Simulation summary

At the LDA level, AlN [Fm-3m] shows a volume of 8.1 Å³ per atom. Measurements on AlN (P63mc) find a volume of 10.43 Å³/atom (diffraction). At the LDA level, Co1 Ge1 Ru1 Si1 [Pmn21, No. 31] shows a density ρ of 8.436 g cm⁻³, a mean NN distance of 2.341 Å, a lattice parameter a of 2.968 Å, a b of 5.600 Å, a lattice parameter c of 6.175 Å and an average distance from the Ru site to its 10 nearest neighbors of 2.592 Å. At the MACE-MPA-0 (machine-learned potential) level, S3 Se1 Sn2 [Cm, No. 8] (Cm-ordered, unlike-pair fraction 42%) (remark: doubtful: it includes the strain energy of another functional's geometry) shows a heat of formation of -0.36 eV per atom. According to PBE, Co3 Ir1 [P-6m2, No. 187] has a mean density of states in a window of roughly ±0.2 eV centred on E_F of 1.178 states/eV per atom, a mean Fermi velocity ⟨v_F⟩ of 2.846 10⁵ m/s, a spin polarization around the Fermi energy of -18.21 %, a maximum atom-resolved spin moment of 1.717 μB, a direction-averaged Drude plasma frequency of 5.642 eV and an in-plane Drude plasma frequency of 6.097 eV. At the HSE06 level, Bi4 I1 O4 P1 [C2/m, No. 12] shows a calculated E_g of 1.01 eV. According to HSE06, titanium dioxide [P6422, No. 181] ((0001) biaxial strain, ε = -3%) has a calculated direct band gap of 5.196 eV. As measured, unstrained TiO2 (anatase, I41/amd) has a smallest direct gap of 3.5 eV. At the PBEsol level, Al2 Bi3 In1 [P3m1, No. 156] (remark: doubtful) shows a stiffness matrix element C44 of 17.01 GPa, a ν (Hill average) of 0.357, a polycrystalline longitudinal sound velocity of 2.972 km/s, a polycrystalline shear wave velocity of 1.400 km/s and a Debye characteristic temperature from elastic data of 144.8 K. At the SevenNet-0 (machine-learned potential) level, F4 Hg1 Sc1 [R-3m, No. 166] (remark: without LO-TO splitting) shows a highest-frequency Γ mode without LO–TO splitting of 467 cm^-1. According to LDA, Al1 Ga3 O6 [R3, No. 146] has a harmonic mean of the directional hole effective masses of 1.456 m_0. At the r2SCAN level, geikielite (magnesium titanate) [R-3, No. 148] (remark: doubtful) shows a harmonic mean of the directional hole effective masses of 2.244 m_0. At the LDA level, delta-MoN [P63mc] (+2.4% biaxial strain in the (0001) plane) shows a mean density of states in a window of roughly ±0.4 eV centred on E_F of 0.391 states/eV per atom. At the PBE level, P2 S3 Ti3 [P-62m, No. 189] ((0001) biaxial strain, ε = -1.5%) shows a mean density of states in a window of roughly ±0.2 eV centred on E_F of 0.299 states/eV per atom, an energy difference ΔE with respect to the unstrained lattice of 7.383 meV per atom and an average in-plane stress (σ_xx + σ_yy)/2 (tensile > 0) of -4.683 GPa. According to PBE, Ag1 Se3 [Im-3m, No. 229] (remark: without LO-TO splitting) has a highest-frequency Γ mode without LO–TO splitting of 155 cm^-1. At the PBE+U level, Ba2CoB6O12 [R-3] shows a magnetic moment per atom of 0.14 Bohr magnetons per atom. At the MS2 level, Ge1 Hf1 O7 Sc2 [Cm, No. 8] shows a calculated direct band gap of 4.988 eV. According to PBEsol, Hf1 N2 Zr1 [P-6m2, No. 187] (fixed HfNbN2 cell) has a mean NN distance of 2.215 Å and an average distance from the Zr site to its 6 nearest neighbors of 2.234 Å. According to PBEsol, Ti2MnFe [P4/mmm] has a density ρ of 6.832 g cm⁻³, a mean NN distance of 2.535 Å, a lattice parameter a of 2.926 Å, a lattice parameter c of 5.862 Å and an average distance from the Ti site to its 8 nearest neighbors of 2.536 Å. At the PET-OMAD-S (machine-learned potential) level, C54-titanium disilicide shows a volume of 13.8 Å³ per atom. Experimentally, it has a volume of 14.14 Å³/atom (diffraction). At the PBE level, B3 Ni1 Pt6 [Cm, No. 8] shows a maximum atom-resolved spin moment of 0.000 μB. At the r2SCAN level, B1 Ga1 P2 [P-4m2, No. 115] (remark: without LO-TO splitting) shows a highest-frequency Γ mode without LO–TO splitting of 703 cm^-1. At the PET-OMat-S (machine-learned potential) level, Y2Sc2InN5 [R3m] shows a modulus of rigidity (Hill average) of 105.7 GPa, a Hill-averaged Young's modulus of 261.7 GPa, a stiffness matrix element C11 of 325.4 GPa, a stiffness matrix element C12 of 97.65 GPa, a stiffness matrix element C13 of 80.82 GPa and a stiffness matrix element C33 of 330.3 GPa. At the PBEsol level, As6 Ga8 P1 Sb1 [Pmm2, No. 25] (fixed In8PAs6Sb cell) shows a mean NN distance of 2.615 Å and an average distance from the Ga site to its 4 nearest neighbors of 2.650 Å. According to PET-OMat-S (machine-learned potential), MgAl2S2Se2 [C2] has a volume of 24.3 Å³ per atom. At the SevenNet-l3i5 (machine-learned potential) level, Ge1 In2 O6 Sn1 [R3, No. 146] shows a heat of formation of -1.42 eV per atom. According to PBE, H2 Na5 P6 Sb5 [Cm, No. 8] (+4.5% shear, axes [100] and [010]) has an electron effective mass m* of 0.43 m_0. At the PBEsol level, Al1 Nb4 Te8 [F-43m, No. 216] shows a lattice parameter a of 11.06 Å, a density ρ of 6.959 g cm⁻³, a mean NN distance of 2.674 Å, a shortest center-to-vertex distance in the Te coordination polyhedron of 2.626 Å and a maximum distance from Te to its first-shell neighbors of 2.965 Å. At the PBE+U level, Mg17Eu2Ru4 [I-42m] shows a heat of formation of 0.00 eV per atom. According to LDA, c-silicon has a compression modulus of 96 GPa. As measured, it has a bulk modulus of 102 GPa (diamond structure, single crystal). According to PBE, YIn2AlN4 [I4/mmm] has a lowest optical phonon frequency at Γ (imaginary shown as negative) of -296.2 cm^-1. At the PBEsol level, B2 C2 In1 Li1 [P-3m1, No. 164] shows a volume of 9.9 Å³ per atom. At the GW (G0W0@PBE) level, α-B [R-3m] shows a calculated E_g of 1.90 eV. Experiment gives B (β-rhombohedral, R-3m) a band gap of 1.45 eV (indirect interband, 10B enriched, extrapolated to 0 K). According to r2SCAN, V3Ag4ZnO8 [C2/m] has a magnetic moment per atom of 0.06 Bohr magnetons per atom.